{"formula": "tetragonal TaPd12Sn3", "sg": "P4/mmm", "xc": "GAM", "density of states within about 0.4 eV of the Fermi level [states/eV per atom]": 0.314}
{"formula": "tetragonal K2MnCl4Br2", "sg": "I4/mmm", "case": "(101) face, 22.6 Å thick film", "xc": "vdW-DF-C09", "largest spin moment on one atom [μB]": 2.950}
{"formula": "monoclinic CsZnI3", "sg": "C2/m", "xc": "r2SCAN", "calculated band gap [eV]": 3.7}
{"formula": "orthorhombic La3IrO7", "sg": "Cmcm", "xc": "BLYP", "density of states within about 0.4 eV of the Fermi level [states/eV per atom]": 0.434, "spin polarisation near the Fermi level [%]": -29.51, "largest spin moment on one atom [μB]": 0.844}
{"formula": "triclinic KHSeO3", "sg": "P-1", "case": "(001) face, 11.7 Å thick film", "xc": "HISS", "electron affinity [eV]": 0.5}
{"formula": "trigonal TaCo2NiSi5", "sg": "P3m1", "xc": "HSE06", "remark": "doubtful: it includes the strain energy of another functional's geometry", "energy of formation [eV/atom]": -0.3}
{"formula": "Zn2SSe", "sg": "Pm", "case": "neutral S vacancy (site 2 of 3), 24-atom cell, from the pure elements", "xc": "SevenNet-l3i5 (machine-learned potential)", "defect formation energy [eV]": 3.8}
{"formula": "trigonal IrRh6Co7", "sg": "P3m1", "xc": "PBEsol", "lattice constant a [Å]": 2.619, "lattice constant c [Å]": 28.87}
{"formula": "tetragonal La2ZnIn", "sg": "P4/mmm", "case": "(110) face, 8.0 Å thick film", "xc": "rev-vdW-DF2", "remark": "doubtful: it includes the strain energy of another functional's geometry", "surface energy [J/m2]": 0.9}
{"formula": "Hf2Zr5MoC4N4", "sg": "Cm", "case": "far pair", "xc": "r2SCAN", "remark": "doubtful: the reference from which the result counts may be unsound", "interaction energy of the pair (negative for attraction) [eV]": 0.580}
{"formula": "orthorhombic BaRu2Ge2", "sg": "Fddd", "case": "(010) face, 10.5 Å thick film", "xc": "r2SCAN", "density of states within about 0.2 eV of the Fermi level [states/eV per atom]": 0.593}
{"formula": "orthorhombic PdNiTe", "sg": "Pnma", "case": "(010) face, 5.6 Å thick film", "xc": "PBEsol", "density of states within about 0.2 eV of the Fermi level [states/eV per atom]": 0.720}
{"formula": "tetragonal Ti2MoNi9", "sg": "P4/mmm", "xc": "LDA", "density of states within about 0.4 eV of the Fermi level [states/eV per atom]": 1.141}
{"formula": "tetragonal FeIrPt6", "sg": "I4/mmm", "case": "(100) face, 7.7 Å thick film", "xc": "HISS", "remark": "doubtful: it includes the strain energy of another functional's geometry", "surface energy [J/m2]": 2.4}
{"formula": "ZrSe2", "sg": "R-3m", "case": "sheet, 3 layers", "xc": "HSE06+D3", "mean distance to the nearest neighbour [Å]": 2.683, "height between the outermost atoms [Å]": 15.99, "mean spacing of the layers [Å]": 6.430}
{"formula": "hexagonal VIrGa", "sg": "P-62m", "xc": "PBEsol", "bulk modulus [GPa]": 234}
{"formula": "rhombohedral In3Ga4P7", "sg": "R3m", "xc": "PET-OMAD-S+D3(BJ) (machine-learned potential)", "elastic constant C44 [GPa]": 30.67, "Poisson's ratio (Hill average)": 0.297, "Vickers hardness (empirical estimate) [GPa]": 5.405}
{"formula": "tetragonal Ti2Pt2NiCuAl2", "sg": "P-4m2", "case": "substitutional Mn on the Cu site, 1 out of 4", "xc": "BEEF-vdW", "density of states within about 0.4 eV of the Fermi level [states/eV per atom]": 0.588}
{"formula": "orthorhombic Zr4CoNi3", "sg": "Pmm2", "case": "substitutional W on the Zr site (next to 4 Co and 3 Ni), 1 out of 16", "xc": "SOGGA", "density of states within about 0.4 eV of the Fermi level [states/eV per atom]": 0.785}
{"formula": "trigonal KCdSbCl6", "sg": "P312", "case": "neutral native Sb interstitial, periodic cell with 27 atoms", "xc": "HSE06", "largest shift of a host atom [Å]": 1.712}
{"formula": "BeHg2Te3", "sg": "Cmc21", "case": "(100) surface, 13.1 Å film", "xc": "r2SCAN", "ionization energy [eV]": 5.2}
{"formula": "tetragonal NaAlH4", "sg": "I41/a", "expt.": "volume = 11.92 Å³/atom (diffraction)", "xc": "PET-OMAD-S (machine-learned potential)", "volume [Å³/atom]": 11}
{"formula": "trigonal Sn5Ge5Si6", "sg": "P3m1", "xc": "PBE0", "remark": "doubtful", "calculated widest gap near the Fermi level [eV]": 0.698, "calculated gap between filled and empty levels [eV]": 0.698}
{"formula": "SrUSe2O8", "sg": "P-1", "case": "F substituting for O (site 5 of 8), 1 in 16", "xc": "PBEsol", "calculated widest gap near the Fermi level [eV]": 1.184, "calculated gap between filled and empty levels [eV]": 0.697}
{"formula": "trigonal SrMgZnSb2O8", "sg": "P3", "xc": "MS2", "volume [Å³/atom]": 17}
{"formula": "cubic Cs2MnBr6", "sg": "Fm-3m", "case": "(111) face, 12.2 Å thick film", "xc": "HISS", "largest spin moment on one atom [μB]": 3.776}
{"formula": "Ca2Cu3InGa4", "sg": "P-4m2", "xc": "PBEsol", "density of states within about 0.4 eV of the Fermi level [states/eV per atom]": 0.415}
{"formula": "Y3Al3In2N8", "sg": "P2/m", "xc": "PBEsol", "shear modulus (Hill average) [GPa]": 70.29, "Young's modulus (Hill average) [GPa]": 185.2, "Poisson's ratio (Hill average)": 0.318, "longitudinal speed of sound in a polycrystal [km/s]": 6.658, "transverse speed of sound in a polycrystal [km/s]": 3.441, "elastic Debye temperature [K]": 500.2}
{"formula": "RbUO3", "sg": "Pm-3m", "case": "K substituting for Rb, 1 in 7", "xc": "HSE06", "remark": "doubtful", "calculated widest gap near the Fermi level [eV]": 3.401}
{"formula": "monoclinic BaIrO3", "sg": "C2/m", "case": "substitutional Au on the Ir site (site 4 of 4), 1 out of 6", "xc": "r2SCAN", "lattice constant a [Å]": 10.30, "lattice constant b [Å]": 5.712, "lattice constant c [Å]": 15.15, "mean distance from the doped site to its 6 nearest neighbours [Å]": 2.329, "change in volume per atom [%]": 3.410}
{"formula": "monoclinic Pb4S2SeTe", "sg": "C2", "case": "neutral native Pb interstitial, relative to the pure elements, supercell of 32 atoms", "xc": "HSE06", "remark": "doubtful: it includes the strain energy of another functional's geometry", "defect formation energy [eV]": 2.0}
{"formula": "rhombohedral RbCrC2O6", "sg": "R-3", "case": "substitutional Si on the C site, 1 out of 8", "xc": "PBEsol", "net spin moment of the cell [μB]": 12, "largest spin moment on one atom [μB]": 2.557}